Within PBE+D3, CsCl-type iron monoaluminide is found to have a spin moment of Fe of 0.70 μB. In experiments on it, the ordered moment is 0 μB (for Fe). cubic TbIG (Tb3Fe5O12) [Ia-3d] was studied in AM05 (remark: 4f moments left out), where its spin moment of Fe equals 3.44 μB. Within DFT-PBEsol, tetragonal Fe2B [I4/mcm] is found to have a spin moment of Fe of 1.65 μB. In the lab, it shows an ordered moment of 1.9 μB (tetragonal CuAl2-type, for Fe). cubanite (CuFe2S3) [Pnma] was studied in BEEF-vdW, where its spin moment of Fe equals 2.98 μB. Experiment gives CuFe2S3 (Pnma) an ordered moment of 3.2 μB (orthorhombic cubanite, single crystal, for Fe, neutron diffraction).